Simulation summary

When AuSn2 (ε, Pbca) is measured, the formation enthalpy is -42.43 kJ/mol (273 K). Calculations on AuSn₂ (I4/mmm) with DFT (PBEsol) yield a ΔHf of -0.1 eV/atom.
Calculations on PdNiSi (P6̄2m) with DFT (r2SCAN) yield a ΔHf of -0.6 eV/atom.
With PET-OMAD-S (machine-learned potential), we obtain for SnPbSi2Ge4 (I-4) a ΔHf of 0.1 eV/atom.
In experiments on SnS (Pnma), the formation enthalpy is -0.52 eV per atom. With DFT (r2SCAN), we obtain for orthorhombic SnS (Pnma) (remark: doubtful: it includes the strain energy of another functional's geometry) a ΔHf of -0.5 eV/atom.
Calculations on Ga2Al4SbPAs4 (C222) with DFT (PBE) yield a ΔHf of -0.4 eV/atom.
With DFT (PBEsol), we obtain for WGeSi (Cmcm) a ΔHf of -0.2 eV/atom.
With PET-OMat-S (machine-learned potential), we obtain for Ga₂B₂SbP₃ (Fmm2) a ΔHf of 0.0 eV/atom.
Calculations on LuIn₃ (Pm3̄m) with PBE+D3 (remark: doubtful: it includes the strain energy of another functional's geometry) yield a ΔHf of -0.4 eV/atom.